Relaxed structures from a DFT study of Y on La's site in LaAlO3 (R-3c)

They can include metastable forms and reference structures, such as a clean host or a free molecule. Learned potentials proposed many of the starting structures, and made any amorphous part.

A periodic cell (Al16La15O48Y), relaxed in r2SCAN with forces of up to 0.19 eV/Å left:
80
Lattice="-5.3688 3.0997 8.7405 -5.3688 -3.0997 -8.7405 0 -6.1993 8.7405" pbc="T T T"
Al -5.366 -3.104 -8.728
Y -5.336 -3.108 -5.506
Al -5.374 -6.18 -4.376
Al -8.038 -1.561 -4.387
Al -2.703 -1.556 -4.376
O -6.526 -2.403 -3.565
O -5.255 -4.721 -3.181
O -3.886 -2.399 -3.161
Al -5.364 -3.104 -2.213
O -6.839 -3.789 -1.208
O -5.493 -1.496 -1.192
La -5.361 -6.188 -1.109
La -2.69 -1.556 -1.105
La -8.063 -1.545 -1.091
O -4.15 -3.83 -0.908
O -6.586 -5.469 0.905
O -9.268 -0.822 0.903
O -3.906 -0.825 0.907
La -5.372 -3.097 1.1
O -5.269 -7.855 1.239
O -3.905 -5.51 1.193
O -7.965 -3.159 1.174
O -2.576 -3.154 1.177
O -6.597 -0.832 1.193
O -1.179 -0.828 1.258
Al -5.374 -6.214 2.189
Al -8.068 -1.544 2.185
Al -2.674 -1.541 2.191
O -6.855 -6.884 3.165
O -5.461 -4.597 3.194
O -4.148 -2.252 3.182
O -9.567 -2.183 3.17
O -8.235 0.062 3.188
O -2.807 0.067 3.177
La -8.045 -4.659 3.271
La -2.687 -4.642 3.279
La -5.355 0.008 3.268
O -6.843 -2.276 3.448
O -4.184 -6.972 3.464
O -1.464 -2.256 3.467
Al -5.371 -3.102 4.367
O -9.277 -3.923 5.273
O -3.911 -3.908 5.296
O -6.591 0.731 5.273
O -7.94 -6.277 5.549
O -2.584 -6.255 5.532
La -5.369 -6.205 5.459
O -5.277 -1.606 5.534
La -8.07 -1.544 5.458
La -2.674 -1.541 5.456
O -6.597 -3.942 5.553
O -1.223 -3.945 5.556
O -3.887 0.699 5.563
Al -8.052 -4.651 6.551
Al -2.685 -4.652 6.554
Al -5.369 -0.004 6.55
O -4.141 -5.36 7.55
O -6.836 -0.706 7.542
O -9.519 -5.344 7.557
La -5.364 -3.103 7.646
O -8.151 -3.039 7.558
O -2.777 -3.047 7.564
O -5.478 1.602 7.572
O -6.825 -5.376 7.815
O -1.452 -5.388 7.831
O -4.147 -0.739 7.813
Al -5.37 -6.197 8.732
Al -8.053 -1.551 8.738
Al -2.689 -1.553 8.732
O -6.597 -2.366 9.659
La -8.063 -4.65 9.829
La -2.688 -4.652 9.833
La -5.377 0.004 9.832
O -5.269 -4.706 9.909
O -3.905 -2.396 9.929
Al -5.373 -3.097 10.92
O -6.85 -3.807 11.909
O -5.471 -1.48 11.929
O -4.155 -3.827 12.194
La -5.372 -3.101 14.203

A periodic cell (Al16La15O48Y, charge +2), relaxed in r2SCAN with forces of up to 0.13 eV/Å left:
80
Lattice="-5.3688 3.0997 8.7405 -5.3688 -3.0997 -8.7405 0 -6.1993 8.7405" pbc="T T T"
Y -5.375 -3.379 -5.333
O -6.551 -2.357 -3.53
O -5.264 -4.685 -3.268
O -3.908 -2.387 -3.199
Al -5.368 -3.094 -2.221
La -5.358 -6.151 -1.199
O -6.818 -3.835 -1.231
O -5.471 -1.518 -1.174
La -8.041 -1.597 -1.115
La -2.723 -1.585 -1.146
O -4.134 -3.833 -0.956
Al -2.69 -4.651 -0.009
O -6.597 -5.584 0.842
O -9.28 -0.845 0.884
O -3.897 -0.811 0.91
O -7.908 -3.166 1.142
O -2.538 -3.092 1.126
La -5.356 -3.04 1.069
O -3.952 -5.467 1.193
O -6.599 -0.797 1.17
O -1.118 -0.66 1.288
O -4.83 -7.763 2.118
Al -5.488 -6.005 2.19
Al -8.056 -1.543 2.17
Al -2.657 -1.506 2.172
O -6.915 -6.732 3.202
La -2.672 -4.598 3.249
O -5.46 -4.536 3.191
O -9.525 -2.287 3.165
O -4.106 -2.245 3.172
O -8.221 0.009 3.226
O -2.773 0.083 3.181
O -4.239 -7.048 3.33
La -8.108 -4.606 3.296
La -5.34 -0.008 3.269
O -6.812 -2.262 3.415
O -1.42 -2.237 3.421
Al -5.374 -3.083 4.354
Al -8.011 1.464 4.366
O -9.346 -3.934 5.341
O -3.951 -3.909 5.292
O -6.586 0.729 5.286
O -2.676 -6.247 5.418
La -5.451 -6.182 5.502
O -6.648 -3.937 5.513
O -1.272 -3.931 5.528
La -8.022 -1.56 5.461
O -5.287 -1.603 5.512
La -2.723 -1.551 5.453
O -3.902 0.687 5.539
O -8.052 -6.267 5.594
Al -2.712 -4.648 6.532
Al -5.367 -0.023 6.534
Al -8.076 -4.642 6.569
O -4.12 -5.398 7.529
O -6.818 -0.74 7.534
O -5.488 1.558 7.538
O -8.135 -3.054 7.58
La -5.362 -3.092 7.612
O -2.809 -3.06 7.557
O -6.783 -5.396 7.742
O -9.538 -5.281 7.721
O -1.416 -5.375 7.844
O -4.126 -0.74 7.79
Al -5.366 2.945 8.649
Al -5.351 -6.199 8.714
Al -2.686 -1.568 8.715
O -6.613 -2.356 9.674
La -7.946 -4.669 9.791
La -2.753 -4.645 9.832
La -5.363 -0.039 9.815
O -5.275 -4.684 9.863
O -3.926 -2.354 9.932
Al -5.383 -3.1 10.917
O -6.857 -3.843 11.9
O -5.489 -1.513 11.955
O -4.184 -3.846 12.18
Al -2.683 -4.636 13.087
Al -5.387 -0.03 13.103
La -5.384 -3.113 14.168

A periodic cell (Al16La15O48Y, charge +2), relaxed in r2SCAN with forces of up to 0.17 eV/Å left:
80
Lattice="-5.3688 3.0997 8.7405 -5.3688 -3.0997 -8.7405 0 -6.1993 8.7405" pbc="T T T"
Y -5.661 -3.112 -5.632
Al -8.031 -1.562 -4.378
O -4.074 -2.262 -3.436
O -5.194 -4.685 -3.266
O -6.764 -2.513 -3.325
Al -5.409 -3.182 -2.205
La -8.031 -1.577 -1.151
O -5.443 -1.542 -1.226
La -5.365 -6.206 -1.101
O -6.628 -4.006 -1.091
O -3.931 -3.717 -1.126
La -2.629 -1.534 -1.057
Al -10.702 0.009 0.031
O -4.102 -5.293 1.05
O -7.892 -3.131 1.039
O -6.783 -5.578 1.078
La -5.335 -3.134 1.051
O -2.537 -3.095 1.092
O -4.11 -0.919 1.056
O -6.835 -0.627 1.123
O -1.408 -0.636 1.091
O -5.206 -7.769 1.157
O -9.47 -0.82 1.317
Al -8.06 -1.717 2.097
Al -5.349 -6.188 2.184
Al -2.698 -1.557 2.157
O -5.564 -4.572 3.211
O -2.782 0.007 3.233
O -6.587 -7.13 3.294
O -3.891 -6.683 3.314
La -8.066 -4.699 3.268
La -2.674 -4.579 3.263
O -9.271 -2.546 3.265
O -3.967 -2.413 3.261
O -1.228 -2.151 3.251
O -6.703 -2.047 3.312
La -5.269 0 3.265
O -8.934 0.162 4.018
Al -2.586 -7.554 4.386
Al -10.713 -3.095 4.366
Al -5.377 -3.072 4.355
La -5.39 -6.131 5.424
O -4.088 -4.003 5.425
O -6.765 -3.785 5.44
O -1.406 -3.739 5.45
O -6.785 0.681 5.448
O -7.9 -6.228 5.467
O -2.489 -6.177 5.502
O -9.454 -4.034 5.483
La -8.027 -1.638 5.524
O -5.23 -1.557 5.465
La -2.686 -1.579 5.458
O -4.078 0.886 5.453
Al -2.663 -4.638 6.548
Al -5.359 -0.005 6.548
Al -8.031 -4.671 6.558
O -3.923 -5.538 7.637
O -6.618 -5.313 7.634
O -8.169 -3.115 7.649
La -5.347 -3.094 7.64
O -2.812 -3.103 7.631
O -6.629 -0.887 7.648
O -3.937 -0.672 7.625
O -9.282 -5.578 7.69
O -1.224 -5.289 7.657
O -5.438 1.538 7.705
Al -5.351 -6.189 8.711
Al -2.677 -1.569 8.721
Al -8.04 -1.541 8.728
La -8.057 -4.607 9.764
O -5.2 -4.649 9.801
La -2.694 -4.616 9.79
O -6.774 -2.44 9.828
O -4.091 -2.204 9.829
La -5.375 -0.035 9.832
Al -5.368 -3.12 10.906
O -6.658 -4.13 11.932
O -3.947 -3.768 12.011
O -5.538 -1.598 12.038
La -5.309 -3.086 14.232

A periodic cell (Al16La15O48Y), relaxed in r2SCAN with forces of up to 0.17 eV/Å left:
80
Lattice="-5.3688 3.0997 8.7405 -5.3688 -3.0997 -8.7405 0 -6.1993 8.7405" pbc="T T T"
Y -5.353 -3.115 -5.474
Al -8.031 -1.567 -4.385
Al -2.693 -1.556 -4.383
O -5.172 -4.612 -3.335
O -6.791 -2.485 -3.287
O -4.127 -2.156 -3.299
Al -5.36 -3.099 -2.209
La -5.357 -6.201 -1.099
O -6.611 -4.042 -1.107
O -3.93 -3.732 -1.112
La -8.047 -1.552 -1.106
O -5.539 -1.567 -1.079
La -2.674 -1.548 -1.103
Al -8.046 -4.654 -0.007
Al -10.731 0.001 0.007
O -5.172 -7.734 1.065
O -6.795 -5.563 1.118
O -4.107 -5.257 1.092
O -7.878 -3.076 1.054
La -5.357 -3.103 1.083
O -2.484 -3.078 1.077
O -9.511 -0.9 1.143
O -4.104 -0.918 1.087
O -6.798 -0.612 1.109
O -1.414 -0.576 1.125
Al -5.357 -6.218 2.183
Al -8.065 -1.547 2.184
Al -2.664 -1.536 2.185
O -6.559 -7.246 3.257
O -3.919 -6.825 3.253
O -5.547 -4.682 3.304
La -2.692 -4.668 3.264
La -8.053 -4.643 3.271
O -9.287 -2.513 3.265
O -3.92 -2.501 3.262
O -6.618 -2.184 3.258
O -1.194 -2.097 3.259
O -8.316 -0.02 3.298
La -5.347 0.001 3.266
O -2.888 -0.02 3.297
Al -10.724 -3.084 4.358
Al -5.36 -3.101 4.367
O -7.859 -6.186 5.415
O -2.51 -6.185 5.436
O -1.422 -3.7 5.448
O -5.189 -1.53 5.429
La -2.675 -1.543 5.448
La -5.363 -6.213 5.452
O -9.477 -4.012 5.473
O -4.106 -4.007 5.471
O -6.787 -3.708 5.47
La -8.049 -1.546 5.457
O -6.795 0.637 5.453
O -4.104 0.948 5.476
Al -8.04 -4.654 6.548
Al -2.676 -4.647 6.547
Al -5.364 -0.002 6.549
O -9.295 -5.602 7.633
O -3.934 -5.584 7.634
O -6.617 -5.292 7.631
O -1.243 -5.289 7.628
La -5.359 -3.1 7.644
O -6.62 -0.939 7.629
O -3.931 -0.649 7.623
O -8.22 -3.119 7.665
O -2.834 -3.119 7.664
O -5.537 1.528 7.676
Al -5.365 -6.197 8.735
Al -8.042 -1.547 8.733
La -8.045 -4.656 9.829
La -2.678 -4.652 9.841
O -5.188 -4.637 9.807
O -6.791 -2.461 9.835
O -4.105 -2.162 9.833
La -5.354 0.006 9.829
Al -5.36 -3.101 10.913
O -6.616 -4.047 12.003
O -3.92 -3.73 12.002
O -5.549 -1.557 12.025
La -5.363 -3.099 14.207

A periodic cell (Al40La39O120Y), relaxed in r2SCAN:
200
Lattice="-2.6844 -4.6495 13.1107 8.0532 7.7492 8.7405 -13.4219 1.5498 4.3702" pbc="T T T"
Y 0.001 -0.035 3.242
O -2.872 0.055 3.198
O 1.262 2.432 3.455
Al -13.415 1.547 4.39
Al -2.664 1.536 4.361
Al -8.051 1.553 4.374
O -1.204 0.632 5.2
O -6.628 0.685 5.313
La -2.672 -1.541 5.456
O -2.509 3.029 5.542
O -7.886 3.056 5.525
La -5.364 3.1 5.467
La 0.001 3.081 5.462
O 2.856 3.051 5.531
O -9.319 0.79 5.576
O -3.923 0.763 5.566
Al 0.006 -0.002 6.532
Al -10.752 0.008 6.559
Al -5.361 -0.006 6.558
Al -2.679 4.645 6.558
Al 2.684 4.647 6.557
O -1.428 -0.763 7.536
O -6.789 -0.773 7.557
La -8.034 1.547 7.645
O -11.009 1.603 7.576
O -5.516 1.595 7.583
O -0.178 1.599 7.561
O -9.473 3.847 7.553
O -4.088 3.867 7.568
O 1.284 3.861 7.568
La 5.367 6.191 7.635
La -2.694 1.551 7.663
O -9.479 -0.661 7.812
O -4.107 -0.689 7.814
O -6.776 3.97 7.797
O -1.403 3.985 7.803
O 3.973 3.984 7.8
Al -2.685 -1.551 8.737
Al -8.055 -1.548 8.742
Al -10.757 3.089 8.739
Al -5.367 3.1 8.745
Al -0.001 3.099 8.737
O -1.263 -2.411 9.671
O -9.329 2.21 9.661
O -3.963 2.224 9.691
O 1.4 2.216 9.681
O -1.276 6.878 9.69
O 4.111 6.868 9.673
La -10.746 0.011 9.835
La -5.371 -0.003 9.846
La 0.002 0.002 9.837
La -8.054 4.647 9.837
La -2.683 4.652 9.841
La 2.689 4.65 9.838
O -3.945 -2.332 9.932
O -13.238 -0.056 9.913
O -7.89 -0.053 9.906
O -2.529 -0.049 9.901
O -11.989 2.331 9.948
O -6.643 2.327 9.919
O -1.277 2.328 9.916
O -5.209 4.602 9.901
O 0.16 4.6 9.903
O -3.964 6.984 9.918
O 1.415 6.979 9.921
O 6.831 6.995 9.994
Al -5.365 -3.103 10.933
Al -8.055 1.546 10.924
Al -2.683 1.55 10.93
Al 2.685 1.549 10.926
Al -5.369 6.198 10.929
Al 0.006 6.198 10.928
Al 5.385 6.208 10.936
O -10.893 -1.501 11.948
O -5.526 -1.501 11.947
O -0.148 -1.499 11.946
O -9.466 0.774 11.931
O -4.091 0.77 11.938
O 1.28 0.771 11.94
O -8.216 3.147 11.944
O -2.836 3.148 11.95
O 2.527 3.147 11.949
O -6.77 5.408 11.936
O -1.402 5.42 11.941
O 3.974 5.409 11.935
La -8.051 -1.556 12.015
La -13.416 -1.549 12.011
La -2.679 -1.549 12.01
La -10.736 3.095 12.017
La -5.365 3.093 12.018
La 0.002 3.097 12.017
La -2.677 7.748 12.011
La 2.686 7.747 12.016
O -5.539 7.797 11.961
O -0.154 7.793 11.963
O -4.095 -3.778 12.198
O -12.156 0.874 12.182
O -6.776 0.874 12.173
O -1.405 0.87 12.169
O -4.081 5.53 12.163
O 1.287 5.524 12.166
Al -10.736 -0.001 13.112
Al -5.364 -0.007 13.114
Al 0.003 -0.007 13.114
Al -8.048 4.649 13.113
Al -2.682 4.648 13.113
Al 2.688 4.647 13.112
O -9.322 -0.875 14.048
O -3.95 -0.895 14.044
O -3.938 8.412 14.021
O -6.653 3.758 14.054
O -1.281 3.769 14.059
O 4.086 3.765 14.059
La -10.735 -3.096 14.207
La -5.362 -3.104 14.221
La -8.052 1.548 14.209
La -2.683 1.546 14.211
La 2.683 1.545 14.21
La -5.36 6.21 14.207
La 0.002 6.202 14.207
O -7.893 -3.152 14.276
O -2.509 -3.2 14.346
O -12 -0.78 14.295
O -6.636 -0.776 14.294
O -1.274 -0.792 14.288
O -10.576 1.501 14.274
O -5.205 1.492 14.279
O 0.151 1.495 14.276
O -9.331 3.889 14.288
O -3.965 3.877 14.281
O 1.405 3.877 14.284
O -2.524 6.146 14.285
O 2.841 6.149 14.272
O -7.87 6.156 14.28
Al -8.05 -1.551 15.298
Al -2.684 -1.57 15.307
Al -13.419 -1.547 15.297
Al -5.368 3.1 15.296
Al 0.001 3.097 15.297
O -14.845 -2.309 16.305
O -9.467 -2.329 16.296
O -4.103 -2.332 16.291
O -8.21 0.05 16.321
O -2.843 0.051 16.313
O -6.768 2.318 16.312
O -1.404 2.321 16.313
O 3.964 2.31 16.307
O -5.532 4.714 16.31
O -0.159 4.703 16.318
O 5.216 4.694 16.324
O -4.131 7.017 16.29
La -10.736 -0.007 16.39
La -5.364 -0.008 16.39
La -0.006 -0.01 16.389
La -8.053 4.644 16.388
La -2.68 4.643 16.383
La 2.69 4.645 16.385
O -12.151 -2.234 16.544
O -9.452 2.431 16.537
O -4.085 2.437 16.537
O 1.284 2.429 16.537
O -6.781 -2.224 16.553
O -6.751 7.141 16.56
Al -8.05 1.548 17.484
Al -2.685 1.547 17.484
Al 2.685 1.547 17.483
Al -5.367 6.217 17.477
O -12.013 0.675 18.426
O -6.648 0.66 18.428
O -1.283 0.667 18.429
O -3.955 5.324 18.409
O 1.416 5.324 18.418
La -13.432 -1.559 18.588
O -7.89 3.05 18.643
O -2.527 3.047 18.648
O 2.849 3.049 18.648
La -5.366 3.105 18.576
La 0 3.099 18.577
O -9.329 0.784 18.662
O -3.966 0.779 18.653
O 1.406 0.786 18.661
O -6.645 5.434 18.65
O -1.268 5.421 18.659
Al -10.741 -0.004 19.665
Al -8.051 4.649 19.667
Al -2.681 4.65 19.665
O -10.902 1.588 20.7
O -5.525 1.599 20.693
O -0.159 1.596 20.694
O -4.093 3.876 20.674
O 1.272 3.869 20.668
La -8.051 1.547 20.759
La -2.682 1.545 20.754
O -6.771 3.977 20.905
O -1.407 3.974 20.913
Al -5.368 3.102 21.85
Al 0.006 3.099 21.852
O -9.335 2.219 22.801
La -8.051 4.651 22.948
O -5.218 4.602 23.016

A periodic cell (Al40La39O120Y, charge +2), relaxed in r2SCAN:
200
Lattice="-2.6844 -4.6495 13.1107 8.0532 7.7492 8.7405 -13.4219 1.5498 4.3702" pbc="T T T"
O 0.598 1.552 2.106
O -2.878 0.051 3.226
O 1.223 2.309 3.276
Y 0.021 -0.275 3.416
Al -8.036 1.54 4.365
Al -2.679 1.552 4.362
O -1.238 0.644 5.229
O -6.659 0.676 5.346
O 2.738 3.073 5.364
O 1.387 0.815 5.538
O -7.902 3.071 5.497
La -5.373 3.091 5.476
La -0.061 3.087 5.516
O -9.346 0.824 5.558
O -3.956 0.787 5.564
O -2.541 3.037 5.562
Al 0 -0.002 6.54
Al 2.644 4.637 6.528
Al -10.746 0.001 6.556
Al -5.363 -0.01 6.56
Al -2.698 4.647 6.573
O -1.395 -0.823 7.539
O -6.757 -0.813 7.572
O -10.963 1.534 7.643
O -5.529 1.579 7.604
O -0.197 1.58 7.58
O -9.449 3.78 7.562
O -4.067 3.835 7.595
O 1.302 3.802 7.555
La 5.299 6.155 7.61
La -8.024 1.521 7.652
La -2.716 1.543 7.669
O 3.977 3.938 7.708
O -9.447 -0.68 7.777
O -4.081 -0.689 7.787
O -6.758 3.977 7.769
O -1.367 3.99 7.761
Al -2.69 -1.558 8.729
Al -5.372 3.095 8.749
Al -0.006 3.098 8.742
Al -10.697 3.004 8.76
O -1.314 -2.438 9.721
O -9.346 2.21 9.729
O -3.996 2.205 9.718
O 1.368 2.205 9.705
O -1.31 6.873 9.727
O 4.104 6.88 9.699
O -13.235 -0.029 9.848
La -10.714 -0.028 9.849
La -5.381 -0.007 9.842
La 0.012 0.006 9.834
La -8.061 4.631 9.827
La -2.69 4.644 9.834
La 2.687 4.649 9.833
O -3.98 -2.306 9.929
O -7.887 -0.045 9.886
O -2.514 -0.04 9.875
O -6.679 2.358 9.913
O -1.312 2.373 9.906
O -5.203 4.598 9.885
O 0.175 4.616 9.874
O -4.009 7.01 9.909
O 1.391 7.011 9.916
O 6.884 7.161 10.049
Al -5.367 -3.101 10.949
Al -8.052 1.538 10.94
Al -2.687 1.557 10.924
Al 2.68 1.557 10.925
Al -5.384 6.171 10.913
Al 0.009 6.193 10.926
Al 5.387 6.227 10.934
O -5.565 -1.512 11.95
La -2.672 -1.506 11.937
O -9.437 0.715 11.941
O -4.063 0.728 11.944
O -6.755 5.341 11.924
O -1.38 5.379 11.941
O 4.001 5.372 11.93
O -5.598 7.746 11.943
La -8.064 -1.56 12.024
La -13.424 -1.549 12.021
O -10.906 -1.523 11.974
O -0.145 -1.508 11.963
O 1.307 0.735 11.953
La -10.746 3.085 12.021
O -8.232 3.108 11.99
La -5.379 3.086 12.011
O -2.857 3.132 11.976
La 0.003 3.1 12.013
O 2.512 3.133 11.969
La -2.653 7.716 12.007
La 2.676 7.746 12.027
O -0.161 7.769 11.987
O -12.129 0.881 12.139
O -1.379 0.887 12.135
O -4.064 5.539 12.139
O 1.308 5.524 12.137
O -6.748 0.88 12.152
O -4.021 -3.714 12.278
Al -5.377 9.139 13.036
Al -10.741 -0.004 13.11
Al -5.372 -0.018 13.106
Al -0.013 -0.006 13.115
Al -8.051 4.638 13.099
Al 2.682 4.645 13.107
Al -2.686 4.654 13.108
O -3.975 -0.987 14.001
O -3.977 8.415 14.039
O -9.363 -0.877 14.089
O -6.677 3.753 14.088
O -1.312 3.764 14.083
O 4.057 3.761 14.083
La -10.744 -3.097 14.21
La -5.435 -3.11 14.241
O -10.573 1.528 14.24
La -8.054 1.545 14.205
La -2.675 1.609 14.184
La 2.682 1.553 14.198
La -5.354 6.149 14.207
O -7.844 6.218 14.209
La 0.007 6.19 14.209
O 2.844 6.159 14.25
La 5.349 6.2 14.208
O -7.901 -3.134 14.252
O -1.351 -0.762 14.276
O -12.047 -0.741 14.274
O -6.668 -0.746 14.294
O -5.175 1.482 14.271
O 0.149 1.508 14.265
O -3.996 3.917 14.279
O 1.375 3.909 14.279
O -9.361 3.954 14.282
O -2.521 6.166 14.255
Al -8.07 -1.551 15.307
Al -13.427 -1.542 15.306
Al -2.816 -1.361 15.316
Al -5.372 3.087 15.307
Al 0 3.109 15.3
O -9.453 -2.369 16.303
O -4.167 -2.195 16.323
O -8.223 0.038 16.348
O -2.841 0.096 16.337
O -6.753 2.28 16.323
O -1.377 2.308 16.331
O -5.558 4.686 16.338
O -0.164 4.687 16.336
O -4.112 6.948 16.293
O -14.851 -2.28 16.446
La -10.732 0.011 16.377
La -5.436 0.02 16.427
La 0.017 0.058 16.376
La -8.068 4.644 16.387
La -2.677 4.644 16.395
La 2.674 4.649 16.388
O 5.195 4.67 16.352
O -12.118 -2.238 16.494
O -6.799 -2.228 16.546
O -9.432 2.441 16.5
O 1.305 2.429 16.521
O -4.066 2.462 16.524
O -6.739 7.118 16.527
Al 2.685 1.541 17.486
Al -8.069 1.555 17.489
Al -2.699 1.57 17.495
Al -5.376 6.163 17.493
Al 0 6.188 17.482
O 1.384 5.293 18.442
La -13.289 -1.573 18.541
O -12.063 0.663 18.465
O -6.699 0.659 18.474
O -1.334 0.684 18.462
O -3.992 5.312 18.451
O -9.38 0.829 18.65
O -4.016 0.806 18.641
O 1.353 0.807 18.637
O -7.894 3.068 18.622
La -5.374 3.096 18.59
O -2.54 3.065 18.644
La -0.017 3.11 18.581
O 2.88 3.045 18.672
O -6.677 5.471 18.658
O -1.306 5.453 18.652
Al -10.742 -0.001 19.669
Al -8.06 4.647 19.665
Al -2.692 4.644 19.677
O -10.933 1.572 20.715
O -5.535 1.584 20.72
O -0.158 1.562 20.725
O -9.434 3.826 20.699
O -4.077 3.849 20.71
O 1.31 3.823 20.687
La -8.057 1.538 20.758
La -2.695 1.553 20.762
O -6.752 3.984 20.881
O -1.381 3.972 20.882
Al -5.381 3.097 21.862
Al -0.003 3.095 21.854
O -9.383 2.174 22.811
La -8.05 4.644 22.906
O -5.262 4.61 23.036

A periodic cell (Al16La15O48Y, charge +2), relaxed in HSE06 with forces of up to 0.14 eV/Å left:
80
Lattice="-5.3688 3.0997 8.7405 -5.3688 -3.0997 -8.7405 0 -6.1993 8.7405" pbc="T T T"
Y -5.36 -3.39 -5.334
O -6.551 -2.38 -3.55
O -5.23 -4.686 -3.265
O -3.905 -2.371 -3.19
Al -5.366 -3.092 -2.223
La -5.36 -6.15 -1.206
O -6.817 -3.848 -1.243
La -2.728 -1.58 -1.152
O -5.504 -1.509 -1.184
La -8.041 -1.601 -1.109
O -4.129 -3.806 -0.944
Al -2.69 -4.65 -0.012
O -6.597 -5.612 0.827
O -9.283 -0.864 0.875
O -3.896 -0.83 0.891
O -2.501 -3.092 1.13
La -5.347 -3.031 1.065
O -3.952 -5.451 1.202
O -7.87 -3.177 1.152
O -6.597 -0.785 1.181
O -1.109 -0.642 1.301
O -4.797 -7.731 2.156
Al -5.494 -5.99 2.19
Al -8.054 -1.544 2.17
Al -2.654 -1.5 2.172
O -6.915 -6.743 3.193
La -2.669 -4.598 3.249
O -5.494 -4.52 3.174
O -9.524 -2.306 3.153
O -4.106 -2.263 3.16
O -8.251 0.011 3.222
O -2.822 0.09 3.173
O -4.232 -7.026 3.332
La -8.107 -4.607 3.295
La -5.336 -0.009 3.269
O -6.81 -2.239 3.428
O -1.422 -2.214 3.438
Al -5.376 -3.083 4.354
Al -8.008 1.463 4.369
O -9.351 -3.961 5.332
O -3.954 -3.941 5.269
O -6.589 0.7 5.274
O -2.632 -6.254 5.431
La -5.45 -6.186 5.498
O -6.65 -3.929 5.523
O -1.271 -3.916 5.538
La -8.023 -1.56 5.46
O -5.256 -1.614 5.525
La -2.727 -1.553 5.454
O -8.019 -6.278 5.607
O -3.902 0.698 5.552
Al -2.712 -4.649 6.531
Al -5.365 -0.024 6.535
Al -8.079 -4.647 6.573
O -4.122 -5.409 7.52
O -2.853 -3.054 7.545
O -6.816 -0.753 7.524
O -5.523 1.563 7.53
La -5.369 -3.094 7.616
O -8.169 -3.049 7.571
O -9.542 -5.293 7.726
O -6.78 -5.373 7.756
O -4.127 -0.714 7.81
O -1.412 -5.353 7.861
Al -5.371 2.939 8.647
Al -5.352 -6.198 8.714
Al -2.686 -1.572 8.714
O -6.62 -2.381 9.663
La -7.941 -4.672 9.787
La -2.745 -4.648 9.832
La -5.363 -0.045 9.819
O -5.244 -4.69 9.872
O -3.927 -2.346 9.938
Al -5.385 -3.101 10.918
O -6.859 -3.861 11.89
O -5.524 -1.506 11.947
O -4.185 -3.824 12.192
Al -2.685 -4.638 13.085
Al -5.388 -0.031 13.103
La -5.391 -3.111 14.162

A periodic cell (Al16La15O48Y), relaxed in HSE06:
80
Lattice="-5.3688 3.0997 8.7405 -5.3688 -3.0997 -8.7405 0 -6.1993 8.7405" pbc="T T T"
Al -5.368 -3.101 -8.725
Y -5.332 -3.111 -5.518
Al -5.374 -6.182 -4.376
Al -8.037 -1.561 -4.388
Al -2.703 -1.556 -4.376
O -6.519 -2.434 -3.595
O -5.213 -4.728 -3.171
O -3.879 -2.385 -3.142
Al -5.365 -3.103 -2.214
O -6.847 -3.803 -1.229
O -5.528 -1.487 -1.203
La -5.363 -6.195 -1.111
La -2.688 -1.561 -1.11
La -8.057 -1.55 -1.092
O -4.153 -3.806 -0.888
O -6.58 -5.492 0.883
O -9.266 -0.848 0.878
O -3.899 -0.85 0.884
La -5.375 -3.094 1.096
O -5.224 -7.857 1.247
O -3.899 -5.493 1.211
O -7.924 -3.166 1.186
O -2.532 -3.157 1.183
O -6.591 -0.819 1.212
O -1.172 -0.809 1.282
Al -5.373 -6.214 2.191
Al -8.071 -1.542 2.185
Al -2.674 -1.541 2.193
O -6.862 -6.901 3.145
O -5.508 -4.587 3.184
O -4.154 -2.275 3.158
O -9.571 -2.2 3.157
O -8.286 0.067 3.184
O -2.86 0.071 3.173
La -8.048 -4.666 3.267
La -2.685 -4.649 3.273
La -5.354 -0.001 3.267
O -4.179 -6.932 3.488
O -6.847 -2.249 3.466
O -1.463 -2.227 3.489
Al -5.373 -3.099 4.367
O -9.273 -3.948 5.252
O -3.909 -3.941 5.268
O -6.586 0.709 5.253
O -2.545 -6.26 5.543
La -5.375 -6.206 5.459
O -5.232 -1.61 5.542
La -8.061 -1.545 5.463
La -2.684 -1.541 5.457
O -7.901 -6.283 5.558
O -6.59 -3.93 5.567
O -1.218 -3.932 5.573
O -3.879 0.716 5.583
Al -8.05 -4.65 6.551
Al -2.686 -4.65 6.554
Al -5.368 -0.005 6.552
O -9.524 -5.359 7.54
O -4.149 -5.374 7.53
O -6.84 -0.721 7.527
La -5.365 -3.102 7.635
O -8.195 -3.035 7.552
O -2.82 -3.039 7.556
O -5.519 1.609 7.566
O -6.829 -5.349 7.84
O -4.152 -0.713 7.84
O -1.459 -5.363 7.854
Al -5.37 -6.197 8.733
Al -8.052 -1.551 8.739
Al -2.688 -1.551 8.733
O -6.591 -2.393 9.634
La -8.063 -4.649 9.838
La -2.687 -4.647 9.839
La -5.372 0.01 9.84
O -5.226 -4.712 9.918
O -3.9 -2.383 9.944
Al -5.373 -3.099 10.92
O -6.852 -3.825 11.894
O -5.515 -1.475 11.92
O -4.159 -3.801 12.219
La -5.374 -3.093 14.209
